Simulation summary

Compound & Symmetry & Case & measured & Method & Result \\
\hline
tetragonal perovskite SrRuO$_{3}$ & I4/mcm & (110)-plane biaxial strain: +1.5%, cell clamped out of plane & SrRuO3 (Pnma): ordered moment = 1.4 μB (for Ru, at a low temperature, by neutron diffraction, on a powder) & r2SCAN & electronic DOS in a window of about ±0.2 eV centered on the Fermi energy 0.278 states/eV per atom; spin polarization P close to the Fermi level -77.56 %; maximum site-projected spin moment 1.464 μB; half-trace of the in-plane stress tensor (compression negative) 6.241 GPa \\
FePt$_{2}$Ni$_{9}$ & Cmmm & - & - & PBE & length of lattice vector a 5.130 angstrom; b 15.38 angstrom; cell parameter along the c axis 3.607 angstrom; ρ$_{calc}$ 11.37 g/cc; mean nearest-neighbour (NN) spacing 2.509 angstrom; shortest center-to-vertex distance in the Fe coordination polyhedron 2.498 angstrom \\